Crystal & Symmetry & experiment & Theory & Average volume per atom [Å^3/atom] \\
\hline
intermetallic TiNi$_{3}$ & Pmmn & TiNi3 (P63/mmc): volume 11.67 Å³/atom (diffraction) & MEAM (force field) & 12 \\
YAgSTe & R$\bar{3}$m & - & r²SCAN+rVV10 & 25 \\
CoTe$_{5}$ (cobalt telluride) & Cmmm & - & LDA & 27 \\
intermetallic CuCoPtPd & Pmmm & - & PBEsol & 13 \\